How well do first-principles methods describe C4H16Cl2N2O10 (P21/c)?

Volume
- expt.: 9.26 Å³/atom (293 K, diffraction)
- calculated, r2SCAN+rVV10: 8.62 Å³/atom